With PET-OMat-S (machine-learned potential), we obtain for Sn substituting for Ge (site 3 of 6) in Ge6Si3C (Cm) (1 in 18) a ΔE_sub of 0.62 eV.

Calculations on Cd substituting for In (4-fold site) in Au2CuIn2Sn (P-4m2) (1 in 8) with PBEsol yield a DOS near E_F (about ±0.4 eV) of 0.369 states/eV per atom.

With PBEsol, we obtain for a (010) film of Ba2Ag2Sn (about 13 Å thick (on the ordered crystal's own axes)) a theoretical band gap of 0.00 eV.

With r2SCAN+SOC, we obtain for an As_{S} center (site 3 of 3) in TiSnS₂Se₂ (Cm) (substitution level 1/12) (remark: doubtful: it includes the strain energy of another functional's geometry) a ΔE_sub of 1.64 eV.

Calculations on Sn substituting for Al in Sr4Al6O12S (I-43m) (1 in 12) with MS0 yield a net spin magnetization integrated over the cell of 1 μ_B and a maximum spin magnetic moment on a single atom of 0.240 μ_B.

Measurements on ZrSiO4 (phase not stated) find a band gap of 6.5 eV. Calculations on reidite (ZrSiO₄) with DD-RSH-CAM yield a theoretical largest gap near E_F of 7.503 eV and a theoretical energy separation between the highest filled and lowest empty states of 7.503 eV.

With PBEsol+DMFT, we obtain for a neutral Pt_{Co} center in Mn₆CoPt (P4/mmm) (cell size N_atoms = 32) a largest paramagnetic-state d-shell local moment at long times of 1.771 μ_B and a largest instantaneous d-shell magnetic moment of 2.632 μ_B.

Experimentally, SmN (Fm-3m) has a net moment of 0.0175 μB/atom (roughly, with spin and orbital parts nearly cancelling). Calculations on SmN (Fm3̄m) with r²SCAN yield a net magnetization of 2.50 μ_B/atom.

With SCAN+rVV10, we obtain for Sr₄Mg₄GaSn₃ (Pm) (remark: doubtful: it includes the strain energy of another functional's geometry) a mixing energy relative to SrMgSn and SrMgGa in the Pnma structure of 4.047 meV atom⁻¹.

Calculations on the PdNi₃(010) surface (C2/m) (7.7 Å slab) with PBEsol yield a DOS near E_F (about ±0.2 eV) of 1.710 states/eV per atom, a spin polarisation near the Fermi level of -81.34 % and a maximum spin magnetic moment on a single atom of 0.866 μ_B.

With PBEsol, we obtain for RbNa₂H₃ (Immm) an E_f of -0.19 eV per atom.

Calculations on a neutral V_{Mn} center in MnCoB₂ (Pmc2₁) (vs. pure elements, 32 atoms/cell) with r2SCAN+rVV10 (remark: doubtful: it includes the strain energy of another functional's geometry) yield an E_form of 2.38 eV.